DFT results

## Sr2ZrNbO6 [C2/m]
SOGGA11 results
formation energy from the elements: -2.64 eV atom⁻¹

## CuGaN₂Se₆ [P-31c]
r2SCAN+D3(BJ) results
average volume per atom: 18.7 Å3/atom

## BiNS₂F₆ [Cmmm], +0.75% shear, axes [100] and [010]
GW (G₀W₀@HSE06) results
calculated energy band gap: 5.64 eV

## SbOCl [P4/nmm]
SevenNet-l3i5 (machine-learned potential) results
remark: doubtful: it relaxed to a cell whose proportions differ from the given one's by over 8%
average volume per atom: 19.8 Å3/atom
experiment: SbOCl (P21/c): volume 22.66 Å³/atom (diffraction)

## SiBi₄Te₇ [P-3m1], +0.75% (0001) biaxial strain
rev-vdW-DF2 results
average volume per atom: 33.2 Å3/atom

## Hf₃Ti₃Ru₄Ir₂ [P4/mmm]
HSEsol results
density of states N(E) averaged over approximately E_F ± 0.4 eV: 0.450 states/eV per atom

## LiCuHgSiS₄ [I-4]
DFT (r2SCAN) results
remark: doubtful: two programs disagree under PBEsol
reciprocal of the direction-averaged inverse hole effective mass: 3.533 m0

## LaYP2 [R-3m]
RPA@r2SCAN results
formation energy from the elements: -1.77 eV atom⁻¹